Simulation summary

A neutral vacancy on the S sublattice (V$_{S}$) (site 2 of 4) in Mo1 S1 Se1 (space group P3m1, no. 156) (36-atom cell, from the pure elements) was studied in MACE-MPA-0+D3(BJ) (machine-learned potential), where its defect formation enthalpy ΔH$_{f}$ equals 3.1 eV. A (11-20) film of BeSiP2 (about 11 Å thick (on the ordered crystal's own axes), with Sb for the outermost P) was studied in PBEsol+D3, where its computed band gap E$_{g}$ equals 0.2 eV. Within DFT-PBE, the alpha-LiAlO$_{2}$(10-10) surface (space group R-3m, no. 166) (8.2 Å film) is found to have an electron work function of 6.0 eV. Within DFT (LDA), the ordered Hf$_{0.5}$Ti$_{0.5}$N(1 1 0) surface (space group P4/mmm, no. 123) (4.4 Å film) (remark: doubtful: it includes the strain energy of another functional's geometry) is found to have a surface energy per unit area of 1.9 J/m2. The (10-10) surface of HfN (space group P63/mmc) (5.5 Å film) was studied in DFT-PBE, where its surface energy per unit area equals 2.0 J/m2. Within HSE06@PBE, the monoclinic NaOH(0 1 0) surface (space group P2$_{1}$/m, no. 11) (5.1 Å film) is found to have an electron affinity of 1.5 eV. Within DFT-r2SCAN, Cl incorporated on the Br sublattice (Cl$_{Br}$) in Br1 Cu2 Se1 (space group R3m, no. 160) (25% Cl) is found to have a unit-cell edge length a of 3.863 Å, a length of lattice vector c of 19.68 Å, a ⟨d⟩ from the doped site to its 4 NNs of 2.413 Å and a ΔV$_{atom}$/V$_{atom}$ of -1.764 %. Within DFT-PBEsol, the (100) surface of C54 TiSi2 (space group Fddd) (5.9 Å film) is found to have a ⟨d$_{NN}$⟩ of 2.481 Å, a film thickness measured between the outermost atomic centers of 4.693 Å and a minimum atomic pair distance r$_{min}$ of 2.447 Å. Within DFT-r2SCAN, ScZrGa2Ge2 (space group C2) is found to have a unit-cell edge length a of 3.887 Å, a unit-cell parameter b of 13.88 Å and a length of lattice vector c of 3.976 Å. Within DFT-PBEsol, the Ba2 Bi1 Sb2(0 0 1) surface (space group Immm, no. 71) (10.0 Å film) is found to have a ⟨d$_{NN}$⟩ of 3.294 Å, a film thickness measured between the outermost atomic centers of 8.706 Å and a minimum atomic pair distance r$_{min}$ of 3.148 Å. Within DFT-PBE, ordered AlSb$_{0.75}$As$_{0.25}$ (space group P-43m, no. 215) (remark: doubtful) is found to have a static k value of 13. Within DFT (LDA), Ba1 Ca2 Sb2 (space group P-3m1, no. 164) is found to have a cell volume per atom of 37 Å^3/atom. Within r²SCAN+D3(BJ)-ATM, ordered Na$_{0.5}$Li$_{0.5}$CuO$_{2}$ (space group P-1, no. 2) is found to have a computed band gap E$_{g}$ of 0.8 eV. In incorporated on the W sublattice (In$_{W}$) in a sheet of Se1 Te1 W1 (1 in 12) was studied in DFT-PBEsol, where its electron work function equals 4.6 eV. Cd incorporated on the Al sublattice (Cd$_{Al}$) (site 5 of 5) in Al10 Cu4 Ru1 (space group R-3m, no. 166) (3.33% Cd) was studied in DFT-PBEsol, where its unit-cell edge length a equals 4.065 Å, its length of lattice vector c equals 50.42 Å, its ⟨d⟩ from the doped site to its 4 NNs equals 2.594 Å and its ΔV$_{atom}$/V$_{atom}$ equals 0.912 %. O3 Pr1 Ti1 (space group R-3c, no. 167) was studied in DFT-PBE, where its unit-cell edge length a equals 5.583 Å, its length of lattice vector c equals 13.56 Å, its D$_{calc}$ equals 6.442 g/cc, its ⟨d$_{NN}$⟩ equals 2.090 Å and its average distance between Ti and its 6 nearest neighbours equals 1.993 Å. B2 NiMn (space group Pm-3m) was studied in DFT-r2SCAN, where its average DOS within approximately ±0.4 eV of the Fermi level equals 0.464 states/eV per atom, its spin polarization P close to the Fermi level equals -37.23 % and its maximum site-projected spin moment equals 3.778 μB. Within PBE+D3(BJ), a two-dimensional crystal of ordered InTe$_{0.25}$Se$_{0.25}$S$_{0.5}$ (space group Cm, no. 8) (3 layers) (remark: doubtful) is found to have an IP of 5.2 eV. YP (space group Fm-3m) was studied in DFT-PBEsol, where its unit-cell edge length a equals 5.601 Å, its D$_{calc}$ equals 4.532 g/cc, its ⟨d$_{NN}$⟩ equals 2.800 Å and its minimum atomic pair distance r$_{min}$ equals 2.800 Å. As measured, YP (Fm-3m) has a = 5.661 Å (X-ray diffraction) and a density of 4.32 g/cm³ (X-ray). ordered In$_{0.25}$Ga$_{0.25}$Al$_{0.5}$Sb$_{0.5}$As$_{0.5}$ (space group Pm, no. 6) was studied in DFT-PBEsol, where its incompressibility equals 57 GPa. Within DFT-PBEsol, the (11-20) surface of CuPt-ordered InGaSb2 (space group R3m) (8.9 Å film) is found to have an electron affinity of 4.0 eV. The (001) surface of ReSTe (space group F-43m) (5.0 Å film) was studied in DFT-PBEsol, where its ⟨d$_{NN}$⟩ equals 2.440 Å, its film thickness measured between the outermost atomic centers equals 3.315 Å and its minimum atomic pair distance r$_{min}$ equals 2.293 Å. Pt1 Se2 Te2 Ti1 (space group P-3m1, no. 164) was studied in r²SCAN+D3(BJ), where its average DOS within approximately ±0.4 eV of the Fermi level equals 0.477 states/eV per atom, its spin polarization P close to the Fermi level equals 33.44 % and its maximum site-projected spin moment equals 0.262 μB. Within DFT-PBEsol, the Zr$_{2}$InC MAX phase(10-10) surface (5.8 Å film) is found to have an average DOS within approximately ±0.2 eV of the Fermi level of 0.853 states/eV per atom.